Crystal, Symmetry, System, Theory, Volume [Å^3/atom], measured
kesterite Cu₂ZnSnSe₄, -, biaxially strained by +0.5% in the (100) plane, HSE06, 23.5, unstrained Cu2ZnSnSe4 (I-42m): volume 22.93 Å³/atom (diffraction)
GeO, "P2₁3, cubic", -, r2SCAN, 14.4, -
BeHg₄Te₅, "I4̄, tetragonal", -, r2SCAN+SOC, 32.1, -
K₃YNb₂O₈, "P3̄m1, trigonal", -, r2SCAN, 17.5, -